CHGNet 0.3.0 (machine-learned potential) run on lead zinc telluride (PbZnTe2) (space group I4/mcm) finished: mean atomic volume = 29.9 Å^3/atom
PET-OMat-S (machine-learned potential) run on GeSi4C5 (space group R3m) finished: bulk modulus B = 200 GPa
PBE run on Ti3GeO8 (space group Cmmm) finished: computed energy band gap = 1.47 eV
PBEsol run on B2 CoFe (space group Pm-3m), P = 12 GPa (remark: without LO-TO splitting) finished: maximum zone-center phonon frequency (no LO-TO splitting) = 278 cm⁻¹
rSCAN run on H4NiO2Cl2 (space group C2/m) finished: max. atomic spin moment m_s = 1.638 μB
PBE+D3(BJ) run on O1-nickel dioxide, biaxially strained by -0.5% in the (0001) plane finished: (0001) out-of-plane strain = 0.433 %
PBE+rVV10L run on potassium rubidium gold oxide (KRbAu2O4) (space group Amm2) finished: computed direct band gap = 1.845 eV
PBEsol run on HgSnNAs (space group R3m) finished: DOS within ~0.2 eV of E_F = 0.524 states/eV per atom, average band velocity magnitude at E_F = 3.577 10⁵ m/s
PBEsol run on lithium chloride (Li2Cl3) (space group R-3c) finished: heat of formation = -1.44 eV atom⁻¹
PET-OMat-S (machine-learned potential) run on TiWCSi (space group R3m) (remark: without LO-TO splitting) finished: maximum zone-center phonon frequency (no LO-TO splitting) = 673 cm⁻¹
PBE run on tetragonal BTO (space group P4mm) finished: mean atomic volume = 13.5 Å^3/atom; vs measured: volume 12.86 Å³/atom (diffraction)
LDA run on beryllium chloride (space group Fm-3m) (remark: doubtful: it includes the strain energy of another functional's geometry) finished: structural energy difference relative to the Ibam form = 982.1 meV per atom
PBE run on scandium aluminum nitride (ScAlN2) (space group R-3m) finished: heat of formation = -1.46 eV atom⁻¹
PBEsol run on CsTlP2S6 (space group Imm2), biaxially strained by -2.4% in the (100) plane finished: energy relative to the unstrained structure = 3.581 meV per atom, avg. in-plane stress (+ = tension) = -0.880 GPa
PBEsol run on Cu (space group Fm-3m), +1.6% biaxial strain in the (001) plane finished: DOS within ~0.2 eV of E_F = 0.296 states/eV per atom, average band velocity magnitude at E_F = 10.96 10⁵ m/s, energy relative to the unstrained structure = 1.999 meV per atom, avg. in-plane stress (+ = tension) = 1.546 GPa
revPBE run on yttrium lead carbide (Y3PbC) (space group Pm-3m) finished: mean atomic volume = 24.1 Å^3/atom